DFT results

formula, space group, case, theory, cell volume per atom [Å^3/atom], experimental value
Ge5C, P3m1, -, MS-PBEl, 19, -
GaAlP2, P3m1, -, LDA, 20, -
CuAlSnSe4, I-4, -1% biaxial strain in the (001) plane, r2SCAN, 25, -
MgCd3Se2Te2, Cmm2, -, PBEsol, 31, -
MoPd5, Cmmm, -, r2SCAN, 15, -
tellurium disulfide, R-3m, -, vdW-DF3-opt2, 25, -
SnO2, Ama2, -, r2SCAN, 23, SnO2 (P42/mnm): volume = 11.91 Å³/atom (diffraction)
ZrTiTe6, Pm, -, r2SCAN+rVV10, 28, -